Computed values

Calculations on AcFeSbO6 (P-31c) with r²SCAN+U yield a mean Bader basin volume (Fe) of 7.0 Å³, a mean Bader basin volume (Ac) of 22.6 Å³, a mean Bader basin volume (Sb) of 9.0 Å³ and a mean Bader basin volume (O) of 14.7 Å³. Calculations on Ca5In6 (Immm, No. 71) with DFT (r2SCAN) yield a unscreened plasma energy of free electrons of 4.77 eV, a least unscreened plasma energy over polarisations of 2.81 eV, a lowest plasmon of 11.02 eV, a plasmonic quality −ε1/ε2 at 633 nm of 0.80, a sunlight absorbed by an opaque piece of 33 % and a daylight through a 10 nm film of 36 %. Calculations on InMg2Pd4Y (R-3m, No. 166) with DFT (r2SCAN) yield a nearest neighbours (Pd–In) of 2.72 Å, a nearest neighbours (Mg–Pd) of 2.73 Å and a nearest neighbours (Y–Pd) of 2.87 Å. With r²SCAN+rVV10, we obtain for AcNpSe4Tl2 (P2/m, No. 10) a volume of 32.0 Å³/atom. With DFT (r2SCAN), we obtain for 4M-yttrium fluoroselenide a shear modulus of 30.0 GPa, a Young's modulus of 79.3 GPa, a Poisson ratio of 0.32, a density of 4.83 g/cm³, a hydrostatic bulk modulus of 73.7 GPa and a universal anisotropy index of 1.0. Calculations on LaMo2O8Rb (P4/nnc, No. 126) with DFT (r2SCAN) yield a bulk modulus of 44 GPa. With r²SCAN + spin-orbit coupling, we obtain for K3S11Ta2 (C2/c, No. 15) a r2SCAN gap with the coupling of 1.90 eV. Experimentally, K3S11Ta2 (P21/c) has a band gap of 2.21 eV (powder, diffuse reflectance). With DFT (r2SCAN), we obtain for MnIr3Ga2 (Cmmm) a plasma frequency of 3.59 eV, a rms Fermi velocity of 5.41 ×10⁵ m/s, a resistivity times mean free path of 21.9 ×10⁻¹⁶ Ω m², a lowest plasma frequency of 2.52 eV, a highest plasma frequency of 4.07 eV and a resistivity times mean free path along best axis of 16.5 ×10⁻¹⁶ Ω m². Calculations on LaMgRbTe3 (Cmcm, No. 63) with r²SCAN+rVV10 yield an energy above hull of 16 meV/atom, a cohesive energy of 3.89 eV/atom, a density of 4.62 g/cm³ and a formation energy with spin-orbit coupling of -1.483 eV/atom. Calculations on K2NaScBi2 (Ibam) with r²SCAN+rVV10 yield a field gradient Vzz (Bi) of 19.6 ×10²¹ V/m², a field gradient's asymmetry (Bi) of 0.01, a quadrupole coupling size (Bi) of 200 MHz and a highest NQR line (Bi) of 33.4 MHz. Calculations on Cl4InLiSn (P2_1/m, No. 11) with r²SCAN+rVV10 yield an electrons per atom (filled shells, Cl 3p) of 5.5 and a band centre from the valence band top (filled shells, Cl 3p) of -2.71 eV. With DFT (r2SCAN), we obtain for AgZn2MnSe4 (I-42m) an electrons per atom (filled shells, Se 4p) of 5.0 and a band centre from the Fermi level (filled shells, Se 4p) of -2.74 eV. With r²SCAN+rVV10 shifted to the HSE06 gap, we obtain for I6In2NaPu (R3, No. 146) a calculated onset above band gap of 0.19 eV, an onset of direct absorption at 10 per μm of 4.29 eV, a direct absorption at 589 nm of 0.00 per μm and an efficiency of an ideal solar cell 0.5 μm thick by direct absorption of 10.9 %. Calculations on CaHfZn (P4/nmm) with DFT (r2SCAN) yield a mean Bader basin volume (Ca) of 19.0 Å³, a mean Bader basin volume (Hf) of 19.2 Å³ and a mean Bader basin volume (Zn) of 33.7 Å³. With r²SCAN+rVV10, we obtain for ErI6In2K (R3, No. 146) (remark: 4f levels left out) an energy above hull of 53 meV/atom, a density of 4.52 g/cm³ and a formation energy with spin-orbit coupling of -1.117 eV/atom. Calculations on CuSe3Te4Y8 (R-3m, No. 166) with r²SCAN+rVV10 yield a plasma frequency of 2.43 eV, a rms Fermi velocity of 3.23 ×10⁵ m/s, a resistivity times mean free path of 29.3 ×10⁻¹⁶ Ω m², a lowest plasma frequency of 2.20 eV, a highest plasma frequency of 2.54 eV and a resistivity times mean free path along best axis of 27.0 ×10⁻¹⁶ Ω m².